First-principles data

| Formula | Space group | System | Method | Remark | Least direct gap by G0W0 from r2SCAN [eV] | Excess of the least direct gap over the band gap by G0W0 from r2SCAN [eV] | expt. |
|---|---|---|---|---|---|---|---|
| AgRhS2 | P21/m | start: r²SCAN | G₀W₀@r2SCAN | - | 1.62 | 0.29 | - |
| ordered BeGe0.5Si0.5N2 | I-4 | start: r²SCAN | G₀W₀@r2SCAN | - | 5.52 | 0.11 | - |
| orthorhombic silicon diarsenide | - | start: r²SCAN | G₀W₀@r2SCAN | - | 1.82 | 0.12 | - |
| Zn2TaN3 | Cmc21 | start: r²SCAN | G₀W₀@r2SCAN | - | 3.72 | 0.08 | - |
| Hf2CsCl9 | P2/c | - | G₀W₀@r2SCAN | - | 6.83 | 0.06 | - |
| InScS3 | Cmc21 | start: r²SCAN | G₀W₀@r2SCAN | - | 3.42 | 0.10 | - |
| SrGeO3 (strontium metagermanate) | Pm-3m | start: r²SCAN | G₀W₀@r2SCAN | - | 3.48 | 0.74 | smallest direct gap = 3.5 eV (cubic perovskite) |
| Ca2Ga2O5 | Ima2 | start: r²SCAN | G₀W₀@r2SCAN | - | 4.79 | 0.00 | - |
| TiGeO4 | Cmmm | start: r²SCAN | G₀W₀@r2SCAN | - | 3.19 | 0.00 | - |
| Al2Se2S | Imm2 | start: r²SCAN | G₀W₀@r2SCAN | - | 3.89 | 0.00 | - |
| TbSb3Se6 | P21/m | start: r²SCAN | G₀W₀@r2SCAN | 4f levels left out | 1.19 | 0.05 | - |
| Rb2Zn3GeP4 | C222 | start: r²SCAN | G₀W₀@r2SCAN | - | 1.03 | 0.00 | - |